Crystal; Symmetry; System; Theory; Calculated minimum vertical band gap [eV]; expt.
wurtzite GeC; P63mc; -1% biaxial strain in the (0001) plane; GW (G0W0@PBE); 4.151; -
sodium telluride; Fm-3m; uniaxial [110] strain of +0.8%; GW (G0W0@PBE); 3.483; -
rubidium iodide; Pm-3m; same cell size and shape as CsI; GW (G0W0@PBE); 5.291; unstrained RbI (rocksalt, Fm-3m): band gap = 6.0 eV (80 K, direct, Γ15(3/2)-Γ1 interband threshold, optical absorption)
CuAu-ordered Ga2AsP; -; -; PBE0; 2.684; GaP0.5As0.5 (alloy, F-43m): smallest direct gap = 2.04 eV (polycrystal, 1e+17 carriers per cm³, 300 K, electroreflectance)
tetragonal PbTiO3; P4mm; -; r2SCAN; 2.939; -
zinc-blende AlAs; F-43m; +1.5% biaxial strain in the (110) plane, other dimensions held; HSE03; 2.348; unstrained AlAs (zincblende, F-43m): smallest direct gap = 3.14 eV (300 K, transmission)
CdCl2-type cadmium bromide; -; uniaxial [11-20] strain of +3%; PBE+D3(BJ); 2.779; unstrained CdBr2 (R-3m): optical gap = 4.96 eV (lowest exciton absorption band)
zinc-blende CdTe; F-43m; -; GW (G0W0@PBE); 1.431; band gap = 1.44 eV
gallium aluminum nitride GaAlN2; R3m; -; RPBE; 2.827; -
cubic barium stannate; Pm-3m; P = 5 GPa; GW (G0W0@PBE); 3.138; BaSnO3 (Pm-3m) at ambient pressure: smallest direct gap = 3.5 eV (single crystal, onset of direct absorption, approximate, ellipsometry)
zinc oxide; -; +2.4% biaxial strain parallel to (0001); HSE06@PBE; 2.554; unstrained ZnO (P63mc): band gap = 3.2 eV (bulk)
fluorite cadmium fluoride; Fm-3m; biaxially strained by +1.6% in the (001) plane, cell otherwise fixed; HSE06@PBE; 5.523; unstrained CdF2 (Fm-3m): smallest direct gap = 8.7 eV
Al3P2As; Imm2; -; HSE06@PBE; 2.278; -
anatase TiO2; I41/amd; +2% biaxial strain in the (001) plane; GW (G0W0@PBE); 3.810; unstrained TiO2 (anatase, I41/amd): smallest direct gap = 3.5 eV
LiBGeO4; I-4; -; rev-vdW-DF2; 4.935; -
rock-salt BaS; Fm-3m; -; PBE0@PBE; 3.867; smallest direct gap = 3.94 eV (NaCl structure, 2 K, at X)
zincblende zinc sulfide; -; P = 6 GPa; GW (G0W0@PBE); 3.685; ZnS (zinc blende, F-43m) at ambient pressure: band gap = 3.68 eV (direct, bulk)
lithium magnesium nitride; F-43m; -; B3LYP; 4.248; LiMgN (alloy, Fm-3m): band gap = 3.2 eV (photoacoustic spectroscopy)
antifluorite lithium selenide; Fm-3m; +0.5% biaxial strain parallel to (001); GLLB-SC; 5.816; -
zincblende boron phosphide; -; P = 10 GPa; HSE06@PBE; 4.418; BP (F-43m): smallest direct gap = 4.25 eV (film, photo- and electroreflectance)
calcium cyanamide; R-3m; uniaxial [0001] strain of +4.5%; HSE06@PBE; 5.384; -
calcium fluoride; Fm-3m; +4.5% biaxial strain parallel to (001); LDA; 6.703; unstrained CaF2 (fluorite, Fm-3m): smallest direct gap = 11.7 eV (single crystal, Γ15-Γ1 interband transition, above exciton peak, reflection spectra)
Al2PSb; P-4m2; P = 1 GPa; GW (G0W0@LDA); 1.027; -
diamond (carbon); -; +0.8% biaxial strain parallel to (001); PBEsol; 5.360; unstrained C (diamond, Fd-3m): smallest direct gap = 7.3 eV